Calculated properties

| crystal | space group | case | theory | remark | top zone-centre optical mode [cm⁻¹] | observed |
|---|---|---|---|---|---|---|
| GeSn6C | P3m1 | - | PBEsol | without LO-TO splitting | 509 | - |
| BaRuGa3 | I4mm | - | MACE-MPA-0 (machine-learned potential) | without LO-TO splitting | 232 | - |
| Mg3Cd3S4Te2 | P3m1 | - | MACE-MPA-0 (machine-learned potential) | without LO-TO splitting | 341 | - |
| ZrV2S2Se4 | C2 | - | r2SCAN+rVV10 | without LO-TO splitting | 339 | - |
| strontium magnesium antimonide (SrMgSb) | I4/mmm | external pressure of 8 GPa | SOGGA | without LO-TO splitting | 278 | - |
| silver selenide (Ag4Se3) | I41/amd | - | MACE-MPA-0 (machine-learned potential) | without LO-TO splitting | 238 | - |
| wurtzite cadmium(II) oxide | - | - | r2SCAN | without LO-TO splitting | 440 | CdO (rocksalt, Fm-3m): highest zone-centre phonon 262 cm⁻¹ (infrared measurements) |
| In4PAs2Sb | R3m | - | PBEsol | without LO-TO splitting | 303 | - |